Calculated properties

Tl₂InSbS₄ (space group P4̄2m) was studied in DFT-LDA, where its atomic volume equals 25.9 Å³ per atom.

HfZr₂CN₂ (space group I4mm) was studied in PW91, where its atomic volume equals 12.4 Å³ per atom.

Within r2SCAN meta-GGA, Na₃OCl (space group Pm3̄m) (ε_biax = -1% in the (001) plane) is found to have an atomic volume of 17.5 Å³ per atom. In the lab, unstrained Na3OCl (Pm-3m) shows a volume of 18.18 Å³/atom (diffraction).

AgAu₃O₂ (space group R3̄m) was studied in TPSS, where its atomic volume equals 17.9 Å³ per atom.

Li₃SbS₄ (space group P4̄3m) was studied in DFT (PBE), where its atomic volume equals 29.4 Å³ per atom.

SnGeSi14 (space group P-42m) was studied in GFN1-xTB (tight binding), where its atomic volume equals 22.6 Å³ per atom.

VTi2S2Se4 (space group C2/m) was studied in PBE+D3(BJ), where its atomic volume equals 19.0 Å³ per atom.

Within GFN1-xTB (tight binding), ScTi₃N₄ (space group Pm3̄m) (ε_biax = +1% in the (001) plane) is found to have an atomic volume of 9.4 Å³ per atom.

Within r2SCAN meta-GGA, fcc Cu is found to have an atomic volume of 11.5 Å³ per atom. As measured, it has a volume of 11.58 Å³/atom (diffraction).

YInF6 (space group P4/mmm) (+0.75% biaxial strain in the (110) plane) was studied in r2SCAN+SOC, where its atomic volume equals 19.3 Å³ per atom.

Within optB88-vdW, Pb4Sn2P2O13 (space group Imm2) is found to have an atomic volume of 13.1 Å³ per atom.

Within rev-vdW-DF2, MoSeTe (space group P6̄m2) (ε_biax = +1% in the (0001) plane) is found to have an atomic volume of 23.1 Å³ per atom.